Calculations on ordered W0.5Mo0.5O3 in Pm, No. 6 with optB88-vdW yield a calculated band gap Eg of 1.3 eV. Calculations on a nanosheet of PbSe (lead selenide) with HSE03 yield a calculated band gap Eg of 1.5 eV. With HSE06, we obtain for YGaAl2N4 in P3m1, No. 156 a calculated band gap Eg of 3.2 eV. Calculations on NaLiNb2O6 in R3 with HSE06@PBE yield a calculated band gap Eg of 5.1 eV. In experiments on Cd0.5Zn0.5S0.5Se0.5 (wurtzite, P63mc), the band gap is 2.45 eV (film, 300 K, optical transmission). Calculations on CdZnSSe in P3m1 (+3.6% uniaxial strain along [0001], other dimensions held) with HSEsol yield a calculated band gap Eg of 1.4 eV. With HSE06@PBE, we obtain for low kalsilite (KAlSiO4) ((11-20)-plane biaxial strain: -3%) a calculated band gap Eg of 6.3 eV. Calculations on Li4GeSiSe6 in Cm, No. 8 with PBE yield a calculated band gap Eg of 1.6 eV. Calculations on Ga5AlN6 in R3, No. 146 with WC yield a calculated band gap Eg of 2.3 eV. With HSE06, we obtain for ScInGa2O6 in R3, No. 146 a calculated band gap Eg of 4.5 eV. When CdSe (F-43m) is measured, the band gap is 1.7 eV (zincblende, 300 K). With HSE06@PBE, we obtain for cubic cadmium selenide in F-43m, No. 216 a calculated band gap Eg of 1.4 eV. With GFN1-xTB (tight binding), we obtain for C3Si2 in R3m, No. 160 ((11-20)-plane biaxial strain: -3%) a calculated band gap Eg of 0.7 eV. Calculations on ordered Mg0.5Zn0.5Te in P-4m2, No. 115 ((001)-plane biaxial strain: +2%) with mBJ yield a calculated band gap Eg of 2.5 eV.